Computed values

monoclinic Ag$_{4}$AlIn$_{3}$Se$_{8}$ (C2, no. 5) / r2SCAN / average volume per atom 27.2 Å³/atom
monoclinic Zr$_{6}$TiVN$_{2}$ (Cm, no. 8) / r2SCAN / average volume per atom 18.0 Å³/atom
monoclinic Cu$_{2}$CdGeSeTe$_{3}$ (Cm, no. 8) / PBEsol / average volume per atom 26.5 Å³/atom
triclinic SrPb$_{2}$O$_{2}$BrCl (P$\bar{1}$, no. 2) / rev-vdW-DF2 / average volume per atom 25.1 Å³/atom
monoclinic BaGaF$_{5}$ (C2/c, no. 15) / SevenNet-l3i5 (machine-learned potential) / average volume per atom 17.8 Å³/atom [observed: BaGaF5 (P212121): volume 14.02 Å³/atom (diffraction)]
tetragonal MgScTi$_{4}$Ni$_{6}$ (I4/mmm, no. 139) / r2SCAN / average volume per atom 14.0 Å³/atom
monoclinic ordered Ta$_{0.5}$Nb$_{0.5}$As (Pc, no. 7) / PBEsol / average volume per atom 17.1 Å³/atom
monoclinic AlGaSe$_{3}$ (Cc, no. 9) / PET-MAD-S 1.6 (machine-learned potential) / average volume per atom 27.9 Å³/atom
monoclinic ordered PbSe$_{0.75}$Te$_{0.25}$ (P2$_{1}$/m, no. 11) / HSE06 / average volume per atom 30.6 Å³/atom
monoclinic Ga$_{2}$Te$_{2}$S$_{3}$ (C2/m, no. 12) / rev-vdW-DF2 / average volume per atom 25.6 Å³/atom
triclinic YCuMoWO$_{8}$ (P1, no. 1) / PET-OMat-S (machine-learned potential) / average volume per atom 13.3 Å³/atom
Rh2O3(II)-type aluminium oxide / PBEsol / average volume per atom 8.4 Å³/atom [observed: Al2O3 (R-3c): volume 8.47 Å³/atom (diffraction)]
monoclinic Sn$_{2}$TeSeO$_{10}$ (C2, no. 5) / r2SCAN / average volume per atom 15.1 Å³/atom
monoclinic Pt$_{2}$Mg$_{3}$ (C2/m, no. 12) / r2SCAN / average volume per atom 18.4 Å³/atom
orthorhombic NbMo$_{3}$ (Immm, no. 71) / r2SCAN / average volume per atom 16.2 Å³/atom
tetragonal Ag$_{8}$Sn (I4/mmm, no. 139) / vdW-DF2 / average volume per atom 21.1 Å³/atom
LaPd3Ge (Imma) / PBEsol / average volume per atom 19.4 Å³/atom
orthorhombic La$_{5}$IrGa$_{2}$ (Pbam, no. 55) / r2SCAN / average volume per atom 29.8 Å³/atom
FeNi2 (Cmcm) / r2SCAN / average volume per atom 11.0 Å³/atom
tetragonal Fe$_{2}$IrAl$_{3}$ (P4/mmm, no. 123) / MACE-MPA-0 (machine-learned potential) / average volume per atom 12.4 Å³/atom
orthorhombic Sc$_{4}$CTeS (Imma, no. 74) / r2SCAN / average volume per atom 22.4 Å³/atom
InGaO3 (Cmc21) / r²SCAN+D3(BJ) / average volume per atom 12.3 Å³/atom [observed: InGaO3 (P63/mmc): volume 11.42 Å³/atom (diffraction)]
orthorhombic MgAs$_{2}$ (Pna2$_{1}$, no. 33) / r2SCAN / average volume per atom 26.8 Å³/atom
tetragonal Y$_{3}$CuAg$_{2}$ (P4/mmm, no. 123) / PET-OMAD-S (machine-learned potential) / average volume per atom 22.0 Å³/atom